First-principles data

Calculations on β-As2Te3 (R-3m) with r²SCAN+D3(BJ) yield a cell parameter a of 4.046 Å and a c lattice constant of 29.77 Å. When As2Te3 (R-3m) is measured, a = 4.047, c = 29.492 Å (300 K, powder diffraction).
Calculations on a sulfur-on-arsenic substitution (S(As)) in ordered In0.75Al0.25As0.25Sb0.75 (P3m1, no. 156) (1 in 4) with HSE06 yield a DOS near EF (about ±0.4 eV) of 0.087 states/eV per atom.
With HSE06, we obtain for LaScPd2 (P4/mmm, no. 123) a calculated energy gap of 0.0 eV.
Calculations on Ca6Cu2Au (P-31m, no. 162) with PBEsol yield a DOS near EF (about ±0.4 eV) of 0.647 states/eV per atom.